According to DFT-PBE, HfZrTiN3 (space group P3m1, #156) ([0001] axis strained uniaxially by -1%) has a computed bandgap energy of 0.0 eV.
At the HSE06@PBE level, Ga3P2As (space group F222, #22) shows a computed bandgap energy of 1.8 eV.
According to mBJ, SnSiO4 (space group Cmmm, #65) ((001) biaxial strain, ε = -0.75%) has a computed bandgap energy of 3.7 eV.
According to LAK, Al4P3Sb (space group Cm) (+2.4% shear strain between [010] and [001]) has a computed bandgap energy of 1.2 eV.
According to DFT (LDA), Cu4InGa3O8 (space group P-3m1, #164) has a computed bandgap energy of 0.5 eV.
According to rev-vdW-DF2, ReTe2 (space group P-3m1) has a computed bandgap energy of 0.0 eV.
According to r2SCAN+rVV10, ZrTiCo2As2 (space group P-4m2) has a computed bandgap energy of 1.2 eV.
At the HSE06@PBE level, AlBN2 (space group R3m, #160) ([0001] axis strained uniaxially by +1%) shows a computed bandgap energy of 4.4 eV.
At the DFT-r2SCAN level, CoNiCuAl3 (space group Cmcm, #63) (at 3 GPa) shows a computed bandgap energy of 0.0 eV.
According to DFT-PBE, MnGa4 (space group Im-3m, #229) (under uniaxial strain of +3% in the [111] direction, other dimensions fixed) has a computed bandgap energy of 0.0 eV. In experiments on unstrained MnGa4 (Im-3m), the band gap is 0 eV (a metal, no gap).
At the PBE0@PBE level, W2S3Te (space group P3m1, #156) ([1-100] axis strained uniaxially by -0.5%) shows a computed bandgap energy of 1.8 eV.
At the RPBE level, Ga5P4As (space group Imm2, #44) (constrained to the In5P4As lattice) shows a computed bandgap energy of 0.0 eV. As measured, unstrained Ga5P4As (alloy, F-43m) has a band gap of 2.2 eV (300 K).
According to GW (G0W0@PBE), rhombohedral Bi2Se3 (space group R-3m) has a computed bandgap energy of 0.4 eV. In the lab, it shows a band gap of 0.27 eV (tetradymite, 298 K).
At the DFT-HSE06 level, a sheet of Sc2BiSbSe4Te2 (-1% biaxial strain in its plane) shows a computed bandgap energy of 1.8 eV.
At the HSE06@PBE level, HGaO2 (space group P213) shows a computed bandgap energy of 3.9 eV. In the lab, HGaO2 (Pnma) shows a band gap of 4.9 eV (nanostructure, UV-vis absorption).
According to DFT-PBEsol, Co2ZrTi2 (space group I4/mmm) has a computed bandgap energy of 0.0 eV.